Computed values

compound	space group	functional	mean atomic volume [Å3/atom]	experimental value
In2NAs	R3m	PBE	22.3	-
rock-salt CdTe	Fm-3m	r²SCAN	27.9	CdTe (F-43m): volume = 34.01 Å³/atom (diffraction)